* Ac2AlTiO6 (space group I4/mmm): r2SCAN+U magnetic moment 0.00 μB per atom
* Y2NbBe4S (space group P-6m2): DFT (r2SCAN) ΔH_f -0.69 eV per atom
* LiMn3CrTe5 (space group C2/m): DFT (r2SCAN) largest atomic magnetic moment 4.42 Bohr magnetons, magnetization 0.39 T, spin polarization ratio at the Fermi energy (absolute value) 100 %, min(E_non-FM) − E_FM -21 meV per magnetic atom
* CsMn2O3 (space group C222_1): r2SCAN+U (remark: the magnetic order is undecided) largest atomic magnetic moment 3.87 Bohr magnetons, magnetization 0.00 T, min(E_non-FM) − E_FM -52 meV per magnetic atom
* TaTcO4Cl4 (space group Cmm2): r2SCAN+rVV10 ΔH_f -1.64 eV per atom
* GdAu2 (space group P6/mmm): DFT (r2SCAN) D_calc 13.86 g cm⁻³, cohesive energy per atom 4.42 eV per atom, DOS at the Fermi level 0.64 per eV per atom
* Co3O4 (cobalt(II,III) oxide) (space group Pmma): DFT (r2SCAN) volume per atom 9.3 Å³ per atom [experiment: Co3O4 (Fd-3m): volume 9.37 Å³/atom (diffraction)]
* RhAs2O6 (space group C2/m): DFT (r2SCAN) D_calc 6.25 g cm⁻³, E_hull (compound itself excluded from the hull) 59 meV/atom, cohesive energy per atom 4.23 eV per atom